Simulation summary

Within N12, Ca6InGaO2 (Fm-3m, No. 225) (under 4 GPa) is found to have a D(E) averaged from about 0.2 eV below to about 0.2 eV above E_F of 0.711 states/eV per atom.
W2Mo (Cmmm, No. 65) was studied in r²SCAN, where its D(E) averaged from about 0.2 eV below to about 0.2 eV above E_F equals 0.449 states/eV per atom, its direction-averaged Drude plasma frequency equals 7.176 eV and its directionally averaged resistivity–mean free path product equals 8.421 10⁻¹⁶ Ω m².
Within HSE06, Lu2OSeF2 (R-3m, No. 166) is found to have a ρ of 8.967 g/cm^3, an average nearest-neighbor distance of 2.340 Å, a lattice parameter a of 3.844 Å, a cell parameter along the c axis of 41.92 Å and an average first-shell bond length around the Lu site of 2.308 Å.
Ca5B3O9F (Cm, No. 8) (under 6 GPa) was studied in r²SCAN, where its mean high-frequency relative permittivity equals 2.837 and its n_∞ (orientational average) equals 1.684.
CaLaPdAu (Amm2, No. 38) (in the unit cell of CaLaPdCu) was studied in PBEsol, where its λ equals 0.322 and its electron mean free path at 300 K equals 7.001 nm.
Ni3Ga2Ge (P-3m1) was studied in PBEsol (remark: doubtful), where its ω_p ∥ c equals 5.594 eV.
SrPd2Al3 (P6/mmm, No. 191) was studied in PBEsol, where its lowest zone-centre optic mode frequency (negative when imaginary) equals 96.01 cm⁻¹.
Within r²SCAN, CdCN2 (I-42d) (+1.5% biaxial strain in the (100) plane, other dimensions held) is found to have a strain energy per atom of 3.869 meV/atom and a mean in-plane stress (negative in compression) of 2.416 GPa.
RhCu2Zn4 (I4/mmm, No. 139) was studied in PET-OMat-S (machine-learned potential), where its lowest zone-centre optic mode frequency (negative when imaginary) equals 54.23 cm⁻¹.
Within PBEsol, TaNb2Mo3Al2 (C2) is found to have a V/N of 15.9 Å³ per atom.
Within GFN1-xTB (tight binding), SC16 GaAs (Pa-3) (remark: without LO-TO splitting) is found to have an ω_max(Γ) of 230 cm⁻¹. Measurements on GaAs (F-43m) find a highest zone-centre phonon of 268.2 cm⁻¹ (far-infrared ellipsometry).
tin diselenide (SnSe2) (R3m, No. 160) was studied in rVV10 (remark: doubtful: it relaxed to a cell whose proportions differ from the given one's by over 8%), where its lowest zone-centre optic mode frequency (negative when imaginary) equals 51.32 cm⁻¹.
DyTi2Co2 (I4/mmm) (+1.5% uniaxial strain along [100]) was studied in r²SCAN, where its calculated energy band gap equals 0.00 eV.
rock-salt hafnium nitride (Fm-3m, No. 225) (+2.4% axial strain in the [111] direction) was studied in PET-MAD-S 1.6 (machine-learned potential), where its V/N equals 11.7 Å³ per atom. In experiments on unstrained HfN (Fm-3m), the volume is 11.53 Å³/atom (diffraction).
Within LDA, Ti3Co2Cu (P4/mmm, No. 123) (under biaxial strain of +1.5% in the (001) plane) is found to have a D(E) averaged from about 0.2 eV below to about 0.2 eV above E_F of 1.192 states/eV per atom and a maximum local spin moment of 0.000 μ_B.
Within HSE06, TaRu3AlZn (I4/mmm, No. 139) is found to have a calculated energy band gap of 0.00 eV.